{"compound": "M'-YTaO4", "system": "(010)-plane biaxial strain: +1.2%", "method": "PBEsol", "lattice constant a [Å]": 5.166, "lattice constant b [Å]": 5.360, "lattice constant c [Å]": 5.350, "density [g/cm³]": 7.536, "mean distance to the nearest neighbour [Å]": 1.987, "shortest distance from Ta to its first shell of neighbours [Å]": 1.879, "experiment": "YTaO4 (M' monoclinic, P2/c): density 7.55 g/cm³ (lightly doped phosphor); YTaO4 (P2/c): a = 5.11, c = 5.292 Å (XRD, on the paper's own axes)"}
{"compound": "ordered Ga0.5Al0.5", "space_group": "#166", "method": "PBE", "lattice constant a [Å]": 2.973, "density [g/cm³]": 4.559, "mean distance to the nearest neighbour [Å]": 2.871, "shortest distance from Ga to its first shell of neighbours [Å]": 2.871, "longest distance from Ga to its first shell of neighbours [Å]": 2.973}
{"compound": "RuCoNiAl6", "space_group": "#164", "system": "(0001)-plane biaxial strain: +2%", "method": "PBEsol", "lattice constant a [Å]": 4.100, "lattice constant c [Å]": 19.34, "density [g/cm³]": 4.488, "mean distance to the nearest neighbour [Å]": 2.437, "shortest distance from Ru to its first shell of neighbours [Å]": 2.495, "longest distance from Ru to its first shell of neighbours [Å]": 2.530}
{"compound": "ScBi2GaO6", "space_group": "R3", "method": "PBEsol", "lattice constant a [Å]": 5.616, "lattice constant c [Å]": 14.02, "density [g/cm³]": 8.181, "mean distance to the nearest neighbour [Å]": 2.060, "shortest distance from Bi to its first shell of neighbours [Å]": 2.313, "longest distance from Bi to its first shell of neighbours [Å]": 2.486}